First-principles data

[GGA-PBEsol] TaRhRu (space group #194): theoretical Eg = 0.0 eV
[PET-OMat-S (machine-learned potential)] plumbic oxide (space group #12), uniaxially strained by +3% along [010], zero transverse strain: elastic strain energy = 8.200 meV atom⁻¹, σ (uniaxial, tension positive) = 5.374 GPa
[r²SCAN] BaZrN2 (space group #129), at 12 GPa: a = 4.071 angstrom, c = 8.034 angstrom, mass density = 6.400 g/cc, average nearest-neighbor distance = 2.164 angstrom, shortest N nearest-neighbour distance = 1.960 angstrom, distance from nitrogen to the furthest atom in its first coordination sphere = 2.160 angstrom [measured: BaZrN2 (P4/nmm) at ambient pressure: a = 4.161, c = 8.392 Å (powder, diffraction)]
[BEEF-vdW] HfZrSi (space group Ima2): formation energy = -0.8 eV atom⁻¹